| Compound | Symmetry | Case | Method | Remark | Result | measured |
|---|---|---|---|---|---|---|
| CuMnO2 | P-1, No. 2 | at p = 4.5 GPa | r2SCANh | - | largest spin moment on one atom 3.735 μB | CuMnO2 (triclinic, magnetically ordered, P-1) at ambient pressure: ordered moment = 3.05 μB (powder, for Mn, earlier neutron diffraction) |
| Mg3Mn20P6 | Fm-3m, No. 225 | - | DFT (PBE) | - | largest spin moment on one atom 1.890 μB | - |
| NaLaMn2O6 | P4/mmm | +0.8% uniaxial strain along [110] | DFT (PBEsol) | not the ground state | largest spin moment on one atom 2.630 μB; energy relative to the unstrained cell 0.507 meV/atom; uniaxial stress, positive in tension 2.101 GPa | - |
| V2InSbO6 | P1, No. 1 | - | PBE+U | - | largest spin moment on one atom 2.630 μB | - |